{"formula": "SrSi₂", "sg": "P3̄m1, no. 164", "xc": "PET-OMAD-S (machine-learned potential)", "bulk modulus B_0 [GPa]": 55, "observed": "SrSi2 (SrSi2 type, P4332): bulk modulus 50.3 GPa"}
{"formula": "AlB₅P₆", "sg": "P6̄m2, no. 187", "xc": "PET-OMAD-S+D3(BJ) (machine-learned potential)", "bulk modulus B_0 [GPa]": 70}
{"formula": "NiAg", "sg": "P-6m2", "xc": "PET-OMat-S (machine-learned potential)", "bulk modulus B_0 [GPa]": 129}
{"formula": "Al₄ThC₄", "sg": "I4/m, no. 87", "xc": "r2SCAN", "bulk modulus B_0 [GPa]": 172}
{"formula": "AgAsF₄", "sg": "Cmmm, no. 65", "xc": "PET-MAD-S 1.6 (machine-learned potential)", "bulk modulus B_0 [GPa]": 58}
{"formula": "GaAuO₂", "sg": "P6₃/mmc, no. 194", "case": "with the lattice vectors of AgGaO₂", "xc": "PBE", "bulk modulus B_0 [GPa]": 152}
{"formula": "Hf₂CaO₅", "sg": "Cmcm, no. 63", "xc": "SevenNet-l3i5 (machine-learned potential)", "bulk modulus B_0 [GPa]": 146}
{"formula": "In2SeS", "sg": "R3m", "xc": "PBEsol+D3(BJ)", "bulk modulus B_0 [GPa]": 36}
{"formula": "ordered W₀.₅Mo₀.₅Se₁.₇₅Te₀.₂₅", "sg": "Pm, no. 6", "xc": "GFN1-xTB (tight binding)", "remark": "doubtful: it relaxed to a cell whose proportions differ from the given one's by over 8%", "bulk modulus B_0 [GPa]": 55}
{"formula": "Ga₃PSb₂", "sg": "Imm2, no. 44", "xc": "PBEsol", "bulk modulus B_0 [GPa]": 60}
{"formula": "ordered Cd₀.₂₅Hg₀.₇₅S₀.₅Se₀.₅", "sg": "P3m1, no. 156", "xc": "PET-OMAD-S (machine-learned potential)", "bulk modulus B_0 [GPa]": 53}
{"formula": "Pd₅Ni₄Co", "sg": "P6̄m2, no. 187", "xc": "EAM (force field)", "bulk modulus B_0 [GPa]": 157}
{"formula": "AlGaNP", "sg": "P3m1, no. 156", "xc": "PET-OMAD-S (machine-learned potential)", "bulk modulus B_0 [GPa]": 110}
{"formula": "omeiite (OsAs₂)", "xc": "PBE", "bulk modulus B_0 [GPa]": 165}
{"formula": "PbMgSeTe", "sg": "R3m", "xc": "PET-MAD-S 1.6 (machine-learned potential)", "bulk modulus B_0 [GPa]": 46}
{"formula": "AlNi", "sg": "R3̄m, no. 166", "case": "input structure in space group C2/m", "xc": "PBE", "bulk modulus B_0 [GPa]": 142, "observed": "AlNi (Pm-3m): bulk modulus 158 GPa"}
{"formula": "Sn₂CuAgNi₄", "sg": "P4/mmm, no. 123", "xc": "SevenNet-l3i5 (machine-learned potential)", "remark": "doubtful: it relaxed to a cell whose proportions differ from the given one's by over 8%", "bulk modulus B_0 [GPa]": 139}
{"formula": "RuCoInAl", "sg": "P4mm", "xc": "MACE-MPA-0 (machine-learned potential)", "bulk modulus B_0 [GPa]": 143}
{"formula": "Ti3NbCo8", "sg": "R3m", "xc": "SevenNet-l3i5 (machine-learned potential)", "bulk modulus B_0 [GPa]": 184}
{"formula": "InBPSb", "sg": "R3m", "xc": "PBE", "bulk modulus B_0 [GPa]": 69}
{"formula": "Ag", "sg": "Fm3̄m, no. 225", "xc": "PET-OMat-S (machine-learned potential)", "bulk modulus B_0 [GPa]": 87, "observed": "bulk modulus 103 GPa (fcc, isothermal)"}
{"formula": "Sr8Sb4OH2", "sg": "I4/mmm", "xc": "MACE-MPA-0 (machine-learned potential)", "bulk modulus B_0 [GPa]": 38}
{"formula": "HgCs₂S", "sg": "Fm3̄m, no. 225", "xc": "vdW-DF-C09", "bulk modulus B_0 [GPa]": 26}
{"formula": "Ca2ZrTiO6", "sg": "P4/mmm", "xc": "rigid-ion Morse (force field)", "bulk modulus B_0 [GPa]": 180}